Compound; Space group; System; Theory; Remark; Result; measured
hexagonal Ag5Pt; P-62m; -; PET-MAD-S 1.6 (machine-learned potential); -; enthalpy of formation 0.00 eV per atom; -
monoclinic Ba2H8PdPt; C2/m; -; vdW-DF-cx; -; conduction-band effective mass 0.33 m_0; -
V4Ni; C2/m; -; r2SCAN+rVV10; -; enthalpy of formation -0.06 eV per atom; -
rhombohedral Mn; R-3m; +1% biaxial strain in the (0001) plane; DFT (PBEsol); -; frequency of the lowest Γ-point optical mode (negative values denote imaginary frequencies) 123.4 cm^-1; -
rhombohedral AsBaRh2; R-3m; on the lattice of BaRh2Sb; DFT (PBEsol); -; in-plane ρ0 × λ (⊥ c) 17.43 10⁻¹⁶ Ω m²; -
triclinic CaGa4O10Pb3; P1; -; MACE-MPA-0+D3(BJ) (machine-learned potential); -; bulk modulus B 116 GPa; -
Mg2LaAs2; P-3m1; -; r2SCAN+SOC; -; enthalpy of formation -1.13 eV per atom; -
rock-salt SnTe; Fm-3m; -; hybrid DFT (HSE06); -; volume per atom 32.6 Å³ per atom; volume 31.11 Å³/atom (diffraction)
orthorhombic AlIn3P3Sb; Pmm2; -; hybrid DFT (HSE06); -; calculated direct gap Eg,dir 1.196 eV; -
hexagonal SeSnTe; P6_3mc; on the lattice of TiSeTe; MS-B86bl; -; electronic density of states near the Fermi level (within about 0.2 eV) 0.537 states/eV per atom; -
tetragonal CuLaScSi2; I-4m2; -; DFT (r2SCAN); -; calculated electronic band gap 0.00 eV; -
trigonal LiLuSeTe; P3m1; -; PET-MAD-S 1.6 (machine-learned potential); without LO-TO splitting; highest-frequency Γ mode without LO–TO splitting 352 cm^-1; -
orthorhombic AsAuKNa; Ama2; -; DFT (r2SCAN); -; enthalpy of formation -0.58 eV per atom; -
RbIF; I4/mmm; on the lattice of CsIF; PET-MAD-S 1.6 (machine-learned potential); -; frequency of the lowest Γ-point optical mode (negative values denote imaginary frequencies) 24.88 cm^-1; -
monoclinic GaIrMo4Nb2; Pm; -; TPSS; doubtful: it includes the strain energy of another functional's geometry; enthalpy of formation -0.20 eV per atom; -
trigonal BrIrTe; P3m1; -; r2SCAN0; -; calculated direct gap Eg,dir 3.160 eV; -
tetragonal InSc3Zn2; P4/mmm; -; HSEsol; -; electronic density of states near the Fermi level (within about 0.2 eV) 0.460 states/eV per atom; -
NbPt3; Pm-3m; on the lattice of NbRh3; WC; -; "electronic density of states near the Fermi level (within about 0.2 eV) 1.230 states/eV per atom; average vF 2.775 10⁵ m/s"; -
rhombohedral AlIn2N5Sc2; R3m; at 2 GPa; DFT (LDA); -; calculated direct gap Eg,dir 2.217 eV; -
rhombohedral Ba2LaO6Ru; R-3; +0.75% biaxial strain in the (0001) plane; hybrid DFT (HSE06); not the ground state; frequency of the lowest Γ-point optical mode (negative values denote imaginary frequencies) 56.37 cm^-1; -
rhombohedral As4In5Sb; R3m; at 1 GPa; hybrid DFT (HSE06); -; calculated electronic band gap 0.00 eV; -
tetragonal S2SeZn3; I-4m2; -1% biaxial strain in the (100) plane; DFT (r2SCAN); -; volume per atom 20.3 Å³ per atom; -
tetragonal Ba3S7Ti2; I4/mmm; -; DFT (PBEsol); without LO-TO splitting; highest-frequency Γ mode without LO–TO splitting 331 cm^-1; -
HfZrNbTe6; P3m1; -; hybrid DFT (HSE06); doubtful: it includes the strain energy of another functional's geometry; enthalpy of formation -0.83 eV per atom; -
rhombohedral CuIrSrZn; R3m; -1.5% uniaxial strain along [1-100], other dimensions held; mBEEF; -; "electronic density of states near the Fermi level (within about 0.2 eV) 0.418 states/eV per atom; average vF 4.989 10⁵ m/s"; -
trigonal Pt3Se4Te2; P-3m1; -; r2SCAN+rVV10; without LO-TO splitting; highest-frequency Γ mode without LO–TO splitting 221 cm^-1; -
tetragonal Nb2Si; I4/mcm; -; PET-OMAD-S (machine-learned potential); -; bulk modulus B 152 GPa; -
Ta5Cr; P4/mmm; -; r2SCAN+rVV10; -; electronic density of states near the Fermi level (within about 0.2 eV) 1.218 states/eV per atom; -
tetragonal BrCa2H2I; P4mm; on the lattice of Sr2H2BrI; DFT (PBEsol); -; static dielectric constant κ 15.1; -
trigonal Mo2Se5Te3Ti2; P3m1; on the lattice of W2Mo2Se5Te3; rVV10; -; electronic density of states near the Fermi level (within about 0.4 eV) 0.484 states/eV per atom; -
cubic AsCu3Se4; P-43m; -; rMS-RPBEl; -; volume per atom 21.8 Å³ per atom; -
geikielite (MgO3Ti); R-3; -; SOGGA; without LO-TO splitting; highest-frequency Γ mode without LO–TO splitting 703 cm^-1; highest zone-centre phonon 714 cm⁻¹ (powder, 293 K, Raman spectroscopy)